{"formula": "Ti₂TaSi₂", "sg": "P4/mbm", "xc": "r²SCAN", "rigidity modulus [GPa]": 118, "E [GPa]": 288}
{"formula": "V₄C₃", "sg": "Cmmm", "xc": "r²SCAN", "atomic volume [Å³ per atom]": 9.9}
{"formula": "KNaCaLu₄O₈", "sg": "P2₁/m", "xc": "r²SCAN", "density [g cm⁻³]": 6.70, "formation energy with respect to competing phases [meV atom⁻¹]": 45, "cohesive energy [eV atom⁻¹]": 6.23}
{"formula": "Pu₄MnFe₃Si₄", "sg": "P4̄2m", "xc": "r²SCAN", "atomic volume [Å³ per atom]": 17.8}
{"formula": "CaAg₂O₄", "sg": "I4₁/a", "xc": "r²SCAN", "density [g cm⁻³]": 5.99, "formation energy with respect to competing phases [meV atom⁻¹]": -61, "cohesive energy [eV atom⁻¹]": 3.85}
{"formula": "Tl₂MoO₆", "sg": "C2/c", "xc": "HSE", "computed VBM–CBM gap [eV]": 1.87}
{"formula": "TaS2", "sg": "P63mc", "xc": "optB86b-vdW", "atomic volume [Å³ per atom]": 19.5, "measured": "TaS2 (Fmm2): volume = 35.06 Å³/atom (diffraction)"}
{"formula": "Al₃SbTe₃", "sg": "P3̄m1", "xc": "r²SCAN+rVV10", "atomic volume [Å³ per atom]": 32.8}
{"formula": "LaRuIrSi2", "sg": "I-4m2", "xc": "GGA-PBEsol", "rigidity modulus [GPa]": 96, "E [GPa]": 238}
{"formula": "Y₆SiTe₇", "sg": "P1̄", "xc": "HSE", "computed VBM–CBM gap [eV]": 0.52}
{"formula": "lanthanum tantalate", "sg": "Pbcm", "xc": "r²SCAN", "formation energy from the elements [eV atom⁻¹]": -3.50}
{"formula": "Ag7Au8As", "sg": "I4/mmm", "case": "(111) surface, slab: large", "xc": "BEEF-vdW, on RPBE's structures", "COOH adsorption energy (BEEF-vdW) [eV]": -0.12}
{"formula": "KLi3In4Te8", "sg": "P-4", "xc": "HSE", "computed VBM–CBM gap [eV]": 2.13}
{"formula": "titanium difluoride", "sg": "Pnma", "xc": "r²SCAN", "remark": "with most of the surface rearranged", "Wulff shape flatness": 1.47, "equilibrium crystal shape (ECS) elongation": 1.04, "formation energy of a 5 nm nanoparticle [eV atom⁻¹]": -3.024}
{"formula": "HfNiCu₂(201) slab", "sg": "Pmmn", "case": "ISPIN = 1", "xc": "r²SCAN", "workfunction [eV]": 4.33}
{"formula": "SrNb₈O₁₄", "sg": "Pbam", "xc": "r²SCAN", "magnetization M [μB/atom]": 0.00}
{"formula": "Mn3ScN4", "sg": "Pm-3m", "xc": "r²SCAN", "site magnetic moment (max.) [μ_B]": 3.46, "magnetisation μ0M [T]": 0.58, "spin polarization ratio at the Fermi energy (absolute value) [%]": 15, "energetic preference for ferromagnetism over the lowest-lying alternative ordering [meV per magnetic atom]": -63}
{"formula": "AcRu₂Ge₂(100) slab", "sg": "Fddd", "xc": "r²SCAN", "γ_surf [J m⁻²]": 1.40}
{"formula": "nickel monophosphide", "sg": "Cmc2₁", "xc": "r²SCAN", "density [g cm⁻³]": 6.01, "formation energy with respect to competing phases [meV atom⁻¹]": 24, "cohesive energy [eV atom⁻¹]": 4.48, "DOS at the Fermi level [per eV per atom]": 0.27}
{"formula": "CaMg₂₆O₂₇", "sg": "Fm3̄m", "xc": "r²SCAN+rVV10", "magnetization M [μB/atom]": 0.00}
{"formula": "KCuZrTeSe₂", "sg": "Pnma", "xc": "r²SCAN", "formation energy from the elements [eV atom⁻¹]": -1.22}
{"formula": "Hf₅MnGa₃", "sg": "P6₃/mcm", "xc": "r²SCAN", "remark": "the magnetic order is undecided", "site magnetic moment (max.) [μ_B]": 0.55, "magnetisation μ0M [T]": 0.01, "spin polarization ratio at the Fermi energy (absolute value) [%]": 7, "energetic preference for ferromagnetism over the lowest-lying alternative ordering [meV per magnetic atom]": 0.0}
{"formula": "tricadmium silicate", "sg": "P4/nmm", "xc": "the study of doping limits (r²SCAN, against HSE06's band edges)", "p-type doping limit relative to the valence band maximum [eV]": 1.09, "depth of the n-type pinning level below the bottom of the conduction band [eV]": -1.03}
{"formula": "gamma-zinc dichloride(001) slab", "xc": "r²SCAN", "γ_surf [J m⁻²]": 0.03}